DFT results

compound	space group	system	method	remark	result	experiment
MoSSe	No. 187	point defect Se_{S}⁰, biaxially strained by +2% in the (0001) plane, cell of 24 atoms	HSE06@PBE	doubtful: the step to a band edge, which was taken from another method's bands, may not hold here	calculated largest energy gap near the Fermi level 1.010 eV; calculated E_LUMO − E_HOMO 1.010 eV	MoSSe (P3m1): optical gap 1.78 eV (film, 1 layer, 0 K, photoluminescence of the neutral exciton)
gamma-silicon nitride	-	point defect V_{Si}⁰ (4-fold site), cell size N_atoms = 28	mBJ	doubtful: the cell, or its vacuum, may be too small for this result	calculated largest energy gap near the Fermi level 2.175 eV; calculated E_LUMO − E_HOMO 2.003 eV	undoped Si3N4 (γ, spinel, Fd-3m): band gap 5.05 eV (direct)
SnGe₄Se₂Te₃	No. 8	-	HSEsol	-	calculated largest energy gap near the Fermi level 0.556 eV; calculated E_LUMO − E_HOMO 0.556 eV	-
In2AlAs3	Cm	Pb substituting for Al, 1 in 5	GGA-PBE	-	calculated largest energy gap near the Fermi level 0.247 eV; calculated E_LUMO − E_HOMO 0.000 eV	-
In₂GaAlO₆	No. 187	-	r²SCAN	-	calculated largest energy gap near the Fermi level 2.187 eV; calculated E_LUMO − E_HOMO 2.187 eV	-
MgHgS₂	No. 160	-	GGA-PBE	-	calculated largest energy gap near the Fermi level 0.729 eV; calculated E_LUMO − E_HOMO 0.729 eV	-
Pb₂SnTiO₆	No. 160	point defect Sb_{Pb} (site 2 of 2), sublattice concentration 1/6	PBE0	-	calculated largest energy gap near the Fermi level 2.329 eV; calculated E_LUMO − E_HOMO 1.544 eV; net spin magnetisation per cell 0.994 μ_B; largest atomic spin magnetic moment 0.800 μ_B	-
Cd3HgZn2S6	Cm	In substituting for Cd (site 2 of 3), 1 in 9	WC	-	calculated largest energy gap near the Fermi level 0.948 eV; calculated E_LUMO − E_HOMO 0.000 eV	-
c-boron nitride	-	-	r2SCAN+D4	-	calculated largest energy gap near the Fermi level 4.984 eV; calculated E_LUMO − E_HOMO 4.984 eV	band gap 6.35 eV (cubic (c-BN))
Cd2SSe	P3m1	neutral S interstitial, 36-atom cell	PBEsol+D3	-	calculated largest energy gap near the Fermi level 0.403 eV; calculated E_LUMO − E_HOMO 0.403 eV	-
SiGe5N8	Pm	-	GGA-PBE	-	calculated largest energy gap near the Fermi level 2.340 eV; calculated E_LUMO − E_HOMO 2.340 eV	-
In₃GaSe₃S	-	nanosheet	GGA-PBEsol	-	calculated largest energy gap near the Fermi level 1.593 eV; calculated E_LUMO − E_HOMO 1.593 eV	-
Mo₄S₇Se	No. 6	point defect Cr_{Mo} (site 3 of 4), sublattice concentration 1/8	GGA-PBEsol	doubtful	calculated largest energy gap near the Fermi level 0.514 eV; calculated E_LUMO − E_HOMO 0.514 eV	-
Ge3SiO8	Cmmm	Bi substituting for Ge (site 1 of 2), 1 in 6	GGA-PBE	doubtful	calculated largest energy gap near the Fermi level 0.310 eV	-
Sc₃AlN₄	No. 139	-	r²SCAN	-	calculated largest energy gap near the Fermi level 0.772 eV; calculated E_LUMO − E_HOMO 0.772 eV	-
Cu₂CdSnO₄	No. 12	-	r²SCAN	-	calculated largest energy gap near the Fermi level 0.484 eV; calculated E_LUMO − E_HOMO 0.484 eV	-